Computed values

- BaSrZn2O2S2 in Amm2, #38: DFT (PBEsol) electron band mass 0.42 m₀
- MoSSe, isolated sheet, in-plane εxx = εyy = +2%: GFN1-xTB (tight binding) (remark: without LO-TO splitting) highest Γ-point phonon frequency 367 cm⁻¹
- HgTe in P3221: PBE0@PBE calculated smallest valence-to-conduction band gap at the same k-point 1.884 eV; vs measured: HgTe (F-43m): band gap = 0 eV (a semimetal, at an unstated temperature)
- SnHfSSe3, isolated sheet: DFT (PBEsol) (remark: without LO-TO splitting) highest Γ-point phonon frequency 302 cm⁻¹
- TiNbCo3Al3 in R-3m, #166: MACE-MPA-0 (machine-learned potential) (remark: without LO-TO splitting) highest Γ-point phonon frequency 407 cm⁻¹
- GaAl3As3Bi in R3m, #160: DFT (LDA) V/N 24 Å3/atom
- ordered InAs0.5Sb0.5 in R-3m, #166, +2% (10-10) biaxial strain: DFT (PBE) V/N 27 Å3/atom
- c-BAs: GW (G₀W₀@PBE) calculated bandgap 1.8 eV; vs measured: band gap = 1.82 eV (zincblende)